Computed values

When NaCr5Te6Se2 [C2/m, #12] is calculated with r2SCAN, the net moment is 1.07 μB per atom.

We ran PBE0 on MgHfF6 [P312, #149] and found that its net moment is 0.00 μB per atom.

We ran PBE on Mn2Pd5Ge [P4/mmm] and found that its net moment is 0.00 μB per atom.

We ran PBE on alpha-NaFeO2 [R-3m] and found that its net moment is 0.00 μB per atom. Experiment gives NaFeO2 (R-3m) a saturation moment per atom of 1.25 μB (in a saturating field, pulsed-field magnetization to 25 T).

When V4CrIrSi2 [Pm, #6] is calculated with r2SCAN, the net moment is 0.04 μB per atom.

When Ba2Pt9B6 [P6/mmm, #191] is calculated with r2SCAN, the net moment is 0.00 μB per atom.

We ran r2SCAN on scandium tungstate [R3, #146] and found that its net moment is 0.00 μB per atom.

We ran r2SCAN on cupric ferrite [Cm, #8] and found that its net moment is 0.42 μB per atom. In experiments on CuFe2O4 (spinel), the saturation moment per atom is 0.186 μB.

We ran PBE on LiMgCu2P2 [P-3m1, #164] and found that its net moment is 0.00 μB per atom.

When orthorhombic copper germanium selenide [Imm2, #44] is calculated with HSE06, the net moment is 0.00 μB per atom.

We ran r2SCAN on CoMn3S4 [Pm, #6] and found that its net moment is 0.25 μB per atom.

We ran r2SCAN on Be2AlSbO6 [C2, #5] and found that its net moment is 0.00 μB per atom.

When CsLuCd3Te5 [P3m1, #156] is calculated with r2SCAN, the net moment is 0.00 μB per atom.

We ran r2SCAN on RbLiZrF6 [Cmcm, #63] and found that its net moment is 0.00 μB per atom.

When RbCdHfF7 [Cmcm, #63] is calculated with r2SCAN+rVV10, the net moment is 0.00 μB per atom.

When Tl4Au5Te4 [C2/m, #12] is calculated with PBEsol, the net moment is 0.00 μB per atom.

We ran r2SCAN on MgCd2Pb [P4/mmm, #123] and found that its net moment is 0.00 μB per atom.

When CsPd3Bi5 [P6/mmm, #191] is calculated with r2SCAN, the net moment is 0.00 μB per atom.

We ran r2SCAN+rVV10 on NbSCl [R3m, #160] and found that its net moment is 0.00 μB per atom.

When SiAsH [Pna21, #33] is calculated with r2SCAN, the net moment is 0.00 μB per atom.

When Y2Ni6Zn11 [R-3m, #166] is calculated with r2SCAN, the net moment is 0.00 μB per atom.

When Hf2FeSi2 [P4/mbm, #127] is calculated with r2SCAN, the net moment is 0.00 μB per atom.

We ran r2SCAN on GdMgOsB6 [P2/m] and found that its net moment is 0.77 μB per atom.

When Rb3Ni2Br7 [I4/mmm, #139] is calculated with r2SCAN, the net moment is 0.00 μB per atom.